Benchmark for cinnabar-type HgO (P3121)

Density. Calculations give 10.72 g/cm³ with optB86b-vdW, 10.71 g/cm³ with r²SCAN, 10.58 g/cm³ with rev-vdW-DF2 and 10.69 g/cm³ with PBE+D3(BJ). Measurements give 11.14 g/cm³ (trigonal) and 11000 kg/m³, or 11 g/cm³ (trigonal, P3(1,2)21).

Lattice constant c. Calculations give 8.803 Å with PBE+D3(BJ). In the lab it is 8.681 Å (diffraction).

Formation energy. Calculations give -0.386 eV/atom with rev-vdW-DF2, -0.4 eV/atom with optB86b-vdW and -0.4 eV/atom with r²SCAN. Experiment gives -21.4 kcal/mol, or -0.464 eV/atom (formation enthalpy, hexagonal, 298 K) and -90.5 kJ/mol, or -0.469 eV/atom (formation enthalpy, yellow, hexagonal).

Lattice constant a. Calculations give 3.638 Å with PBE+D3(BJ). Measurements give 3.577 Å (diffraction).